Computed values

| Formula | Space group | Case | Method | Remark | Result | expt. |
|---|---|---|---|---|---|---|
| B1 RbF | - | - | GGA-PBEsol | - | Voigt–Reuss–Hill shear modulus 14.46 GPa; Hill Young's modulus EH 37.20 GPa; second-order elastic constant C11 59.85 GPa; second-order elastic constant C12 13.62 GPa; second-order elastic constant C44 10.46 GPa | shear modulus 12.7 GPa (single crystal, Voigt-Reuss-Hill average of single-crystal constants), Young's modulus 33.35 GPa (NaCl structure, polycrystal, 298 K, Voigt-Reuss-Hill average of single-crystal constants, from single-crystal elastic constants), C11 55.25 GPa (300 K), C12 12.5 GPa (rock salt, single crystal), C44 9.5 GPa (rock-salt) |
| TaVN | P3m1 | - | PET-OMat-S (machine-learned potential) | - | bulk elastic modulus 235 GPa | - |
| Ti2AlN | P63/mmc | biaxial ε∥ = +2.4%, (0001) plane | GGA-PBE | - | density of states N(E) averaged over approximately EF ± 0.2 eV 0.485 states/eV per atom | - |
| CaCu2 | I4/mmm | - | r2SCAN meta-GGA | - | average volume per atom 18.0 A^3/atom | - |
| rock-salt TiN | Fm-3m | uniaxial [111] strain of +2.4% | RPBE | - | resistivity–mean free path product in the basal plane 5.832 10⁻¹⁶ Ω m²; product of resistivity and electron mean free path along the c direction 6.337 10⁻¹⁶ Ω m² | - |
| Ti2CuAg | P4/mmm | - | EAM (force field) | without LO-TO splitting | highest optical phonon frequency at Γ 258 cm⁻¹ | - |
| hexagonal InN | - | P = 3 GPa | GGA-PBEsol | - | second-order elastic constant C44 46.95 GPa; ν_VRH 0.341; longitudinal wave speed cL in a polycrystal 5.576 km s⁻¹; shear sound speed (polycrystalline) 2.736 km s⁻¹; Debye characteristic temperature from elastic data 369.5 K | InN (P63mc): C44 55 GPa (film, grazing-incidence inelastic x-ray scattering); InN (P63mc) at ambient pressure: Debye temperature 660 K (298 K) |
| NiAs-type ZrTe | P63/mmc | - | CHGNet 0.3.0 (machine-learned potential) | - | average volume per atom 24.2 A^3/atom | volume 22.49 Å³/atom (diffraction) |
| hexagonal Li3P | P63/mmc | +1% biaxial strain in the (0001) plane | GGA-PBEsol | - | lowest ω_opt(Γ) (< 0 if imaginary) 130.2 cm⁻¹ | - |
| LiCu2Si | Fm-3m | - | DFT-LDA | - | calculated electronic band gap 0.00 eV | - |
| magnesite (MgCO3) | - | - | TPSS | - | me* 1.18 m_e | - |
| Au2CuIn | P3m1 | - | GGA-PBE | doubtful | density of states N(E) averaged over approximately EF ± 0.2 eV 0.248 states/eV per atom | - |